Computed values

| compound | symmetry | functional | remark | result | expt. |
|---|---|---|---|---|---|
| Ba2AlUO6 | Fm-3m | DFT-HSE06 | - | net moment 0.00 μB/atom | - |
| Tl4SnS4 | P-421c, no. 114 | DFT-r2SCAN | - | volume 31.4 Å³/atom | Tl4SnS4 (P21/c): volume 28.52 Å³/atom (293 K, diffraction) |
| TiPdSn | P63/mmc | DFT-r2SCAN | - | density 8.54 g/cm³; energy above competing phases 92 meV/atom; cohesive energy 4.56 eV/atom; states at Fermi level 0.58 per eV per atom | - |
| Ca6Rh | C2/m | r²SCAN+rVV10 | - | energy of formation -0.16 eV/atom | - |
| Cu4SnP10 | R3m, no. 160 | DFT-r2SCAN | - | energy of formation -0.18 eV/atom | - |
| TbCuSn | P63mc | DFT-r2SCAN | 4f levels left out | computed band gap 0.00 eV | - |
| lithium rhenate(VII) (LiReO4) | R-3, no. 148 | r²SCAN+rVV10 | - | bulk modulus 7 GPa | - |
| Ba3Mn2Ni4P6 | I4/mmm, no. 139 | DFT-r2SCAN | - | net moment 0.00 μB/atom | - |
| Y3Sc3CoPd2 | P-62m, no. 189 | DFT-PBE | - | volume 22.4 Å³/atom | - |
| Ta3C2N | P63mc | DFT-r2SCAN | - | computed band gap 0.00 eV | - |
| Ca4P2Te | R-3m, no. 166 | DFT-HSE06 | - | energy of formation -1.40 eV/atom | - |
| Ba2ZrSnO6 | P-3m1 | HSEsol | - | computed least direct gap 5.83 eV; computed band gap with spin-orbit coupling 5.83 eV; density 6.62 g/cm³; energy above competing phases 64 meV/atom | BaZr0.5Sn0.5O3 (alloy, Pm-3m): band gap 4.2 eV (UV-vis diffuse reflectance at room temperature) |